Simulation summary

DFT-r2SCAN gives ordered Sc$_{0.5}$Al$_{0.5}$N (P2/m, no. 10) a calculated smallest direct gap of 1.168 eV. HSE12s gives Ni$_2$AuGa (P4/mmm, no. 123) (+2.4% (001) biaxial strain, out-of-plane dimension fixed) a density of states within about 0.2 eV of the Fermi level of 0.189 states/eV per atom, a mean Fermi velocity of 4.922 10⁵ m/s, an energy relative to the unstrained cell of 15.94 meV/atom and a mean in-plane stress, positive in tension of 7.765 GPa. DFT-r2SCAN predicts that Ti$_3$C (R-3c, no. 167) (remark: without LO-TO splitting) has a highest zone-center phonon frequency of 614 cm-1. DFT-r2SCAN gives In$_2$TaAlB$_8$ (P6/mmm, no. 191) a formation energy of 0.0 eV/atom. r2SCAN+SOC predicts that chalcopyrite CuTlSe$_2$ (at the lattice parameters of CuInSe$_2$) has a calculated band gap of 0.0 eV. PBEsol+U predicts that CdMgO2 (P63/mmc) has a lowest optical phonon at the zone centre (negative if imaginary) of -150.5 cm⁻¹. MACE-MPA-0 (machine-learned potential) predicts that Cr$_2$GaC (chromium gallium carbide) (R3m, no. 160) has a formation energy of -0.2 eV/atom. DFT-r2SCAN predicts that MgGeO3 (C2/m) has a volume of 11 Å³/atom. When MgGeO3 (C2/c) is measured, the volume is 10.88 Å³/atom (293 K, diffraction).